Mo2N in P42/mnm was studied in WC, where its density of states N(E) averaged over approximately E_F ± 0.2 eV equals 0.724 states/eV per atom.

Within DFT-PBEsol, AlPt in R-3m, #166 is found to have an average volume per atom of 14.7 Å³/atom.

Within DFT-PBEsol, rhombohedral double perovskite IrLaBa2O6 (using the Ba2LaTaO6 cell parameters) is found to have a density of states N(E) averaged over approximately E_F ± 0.2 eV of 0.389 states/eV per atom.

Within DFT (LDA), SnSiO4 in I41md, #109 is found to have a hole effective mass (harmonic mean over directions) of 1.349 m_0.

ScGaAl2N4 in P-42m (+1.2% biaxial strain in the (001) plane) was studied in DFT-HSE06, where its calculated E_g equals 4.30 eV.

Within DFT-PBEsol, PdTe2 in P-3m1 (at 1 GPa) (remark: doubtful: the k-mesh, or the interpolation on it, may be too coarse) is found to have a phonon-limited basal-plane resistivity at 300 K of 15.86 μΩ cm, a c-axis ρ_e-ph at 300 K of 19.25 μΩ cm, an electron-phonon mass enhancement parameter λ of 0.538 and a conduction-electron mean free path at 300 K of 8.389 nm. As measured, PdTe2 (CdI2 type, P-3m1) at ambient pressure has a resistivity of 60 μΩ cm (ceramic, 300 K, electrical resistivity). As measured, PdTe2 (CdI2-type, P-3m1) at ambient pressure has a resistivity of 70 μΩ cm (single crystal, in the basal plane, 300 K, electrical transport). As measured, PdTe2 (P-3m1) at ambient pressure has an electron–phonon coupling constant of 0.572 (by McMillan's formula, McMillan equation).

Within r²SCAN+SOC, Hf2TaWN2 in P4mm is found to have an average volume per atom of 14.3 Å³/atom.

Within DFT-r2SCAN, AlMgSi in P4/nmm, #129 is found to have a calculated E_g of 0.00 eV.

InRh2Hf in Fm-3m, #225 was studied in DFT-PBEsol, where its average volume per atom equals 16.4 Å³/atom.

In3AlSb4 in P-43m, #215 was studied in DFT-PBEsol, where its G_VRH equals 21.87 GPa, its Young's modulus (Voigt–Reuss–Hill average) equals 56.36 GPa, its ω_max(Γ) of the simulation cell equals 290.4 cm⁻¹, its energy of mixing ΔE_mix (reference states: AlSb and InSb, both in space group F-43m) equals 5.638 meV atom⁻¹, its ν (Hill average) equals 0.288 and its Vickers hardness H_V from an empirical formula equals 3.303 GPa.

Within DFT-PBEsol, rock-salt CdO is found to have a G_VRH of 49.10 GPa, a Young's modulus (Voigt–Reuss–Hill average) of 132.5 GPa, a second-order elastic constant C11 of 217.4 GPa, a second-order elastic constant C12 of 110.5 GPa, a second-order elastic constant C44 of 46.40 GPa and a ν (Hill average) of 0.349.

Within DFT-PBEsol, ZnAlRh2 in P4/mmm, #123 is found to have a density ρ of 9.440 g/cm3, a mean NN distance of 2.573 angstrom, an avg. distance from Zn to its 8 NNs of 2.573 angstrom and an avg. distance from Al to its 8 NNs of 2.573 angstrom.

Ga3Li in Pm-3m, #221 was studied in DFT-PBEsol, where its K_0 equals 55 GPa.

In3P2As in I-4m2, #119 was studied in DFT-HSE06, where its calculated smallest direct gap equals 1.094 eV.

TiWCo6 in P-6m2 was studied in SevenNet-l3i5 (machine-learned potential), where its K_0 equals 231 GPa.

Ga2BAs2Sb in I-4m2, #119 was studied in optB88-vdW, where its lowest zone-centre optic mode frequency (negative when imaginary) equals 60.47 cm⁻¹.

Within HSE06@PBE, ZnMgO2 in P-6m2, #187 (+2% equibiaxial strain in (0001), other strain components zero) is found to have a calculated smallest direct gap of 3.685 eV. In the lab, ZnMgO2 (alloy, P63mc) shows a band gap of 4.5 eV (film).

Cs2GeH6 in Fm-3m, #225 was studied in DFT (LDA), where its K_0 equals 28 GPa.

Within LAK, W3Mo in Fm-3m, #225 is found to have an average volume per atom of 16.5 Å³/atom.

TaMo2 in I4/mmm was studied in DFT-r2SCAN, where its density of states N(E) averaged over approximately E_F ± 0.2 eV equals 0.403 states/eV per atom, its mean Fermi speed equals 8.136 10⁵ m/s, its unscreened plasma energy averaged over polarisation directions equals 6.941 eV, its in-plane Drude plasma frequency equals 7.182 eV, its Drude ħω_p (c-axis component) equals 6.434 eV and its orientation-averaged ρλ product equals 9.309 10⁻¹⁶ Ω m².

Within DFT-PBEsol, Ir is found to have an electrical resistivity at 300 K of 4.3 μΩ cm. In the lab, Ir (Fm-3m) shows a resistivity of 5.3 μΩ cm (fcc, 273 K).

Within GW (G₀W₀@PBE), LiBeSb in P4/nmm is found to have a calculated smallest direct gap of 1.417 eV.

Within DFT-PBE, GaAs (+3% [001] uniaxial strain, lateral dimensions fixed) is found to have a calculated E_g of 0.00 eV. In experiments on unstrained GaAs (F-43m), the band gap is 1.42 eV (300 K, bulk).

Within DFT-PBEsol, gray antimony (Sb) (2 GPa) is found to have a relative volume change of -4.156 %.

Within DFT-PBEsol, rutile SnO2 (6 GPa) is found to have a K_0 of 221 GPa. In the lab, SnO2 (cassiterite, P42/mnm) at ambient pressure shows a bulk modulus of 218 GPa (isothermal).

fluorite-type Ga2Au ((001) in-plane biaxial strain of -1.5%) was studied in DFT-r2SCAN, where its electrical resistivity at 300 K equals 10.0 μΩ cm. In experiments on unstrained Ga2Au (Fm-3m), the resistivity is 13 μΩ cm (295 K, quoted from Jan et al.).

Within MACE-MPA-0 (machine-learned potential), HfSiC2 in R3m, #160 ((0001) in-plane biaxial strain of -2.4%) is found to have an average volume per atom of 13.1 Å³/atom.

Within DFT-PBEsol, B2 ZnCu is found to have an electrical resistivity at 300 K of 4.4 μΩ cm. Measurements on it find a resistivity of 5 μΩ cm.

ZnGeN2 in R-3m, #166 was studied in DFT-PBE, where its lowest zone-centre optic mode frequency (negative when imaginary) equals 119.1 cm⁻¹.

Within SCAN, GeSiC2 in P-4m2, #115 (remark: doubtful: it includes the strain energy of another functional's geometry) is found to have a ΔH_f of 0.04 eV/atom.

Within PET-OMat-S (machine-learned potential), TiMo3 in Pm-3n, #223 is found to have an average volume per atom of 16.0 Å³/atom.

Within DFT-PBEsol, WSiN2 in P3m1, #156 is found to have a ΔH_f of -0.71 eV/atom.